Simulation summary

PBE gives cubic scandium nitride a V/N of 11.5 Å³ per atom. Experiment gives it a volume of 11.39 Å³/atom (diffraction).

LDA gives B2 YCu a V/N of 19.3 Å³ per atom.

PBE gives fcc Ca (Fm-3m) a V/N of 40.8 Å³ per atom. In the lab, it shows a volume of 43.93 Å³/atom (298 K, diffraction).

vdW-DF-C09 predicts that tetragonal Ag₂BC₂ (I4/mmm, #139) has a V/N of 12.3 Å³ per atom.

PBEsol gives cubic SrBi₃ (Pm3̄m, #221) (remark: doubtful) a V/N of 31.0 Å³ per atom.

PBE+D3(BJ) predicts that tetragonal Sr₂TeSe (P4/mmm, #123) has a V/N of 33.5 Å³ per atom.

PBEsol gives cubic KF (potassium fluoride) (Fm3̄m, #225) ((001) in-plane biaxial strain of -1%) a V/N of 18.4 Å³ per atom. In experiments on unstrained KF (Fm-3m), the volume is 19.11 Å³/atom (diffraction).

PBEsol predicts that NaCl-type potassium bromide has a V/N of 35.2 Å³ per atom. In the lab, it shows a volume of 35.69 Å³/atom (diffraction).

LDA predicts that zinc-blende ZnTe (at 2 GPa) has a V/N of 25.8 Å³ per atom. Experimentally, ZnTe (F-43m) at ambient pressure has a volume of 28.22 Å³/atom (diffraction).

PET-MAD-S 1.6 (machine-learned potential) gives Cu3NbS4 (I-42m) a V/N of 18.6 Å³ per atom. As measured, Cu3NbS4 (P-43m) has a volume of 20.80 Å³/atom (294 K, diffraction).

SCAN gives GaBP2 (P3m1) a V/N of 15.9 Å³ per atom.

PBE predicts that theta-tantalum nitride (P6̄m2, #187) has a V/N of 10.9 Å³ per atom. When TaN (P-6m2) is measured, the volume is 10.78 Å³/atom (diffraction).

PBEsol predicts that LiAg (P4/mmm) (1 + 1 superlattice) has a V/N of 15.0 Å³ per atom. When LiAg (Pm-3m) is measured, the volume is 15.90 Å³/atom (diffraction).

MS2 gives Ca3BN3 (P4/mmm) a V/N of 14.7 Å³ per atom. As measured, it has a volume of 14.78 Å³/atom (diffraction).

PET-OMAD-S (machine-learned potential) predicts that tetragonal K₄Li₄TeS₃ (I4mm, #107) has a V/N of 23.1 Å³ per atom.

PBEsol predicts that rock-salt titanium carbide (Fm3̄m, #225) has a V/N of 9.9 Å³ per atom. When it is measured, the volume is 10.13 Å³/atom (diffraction).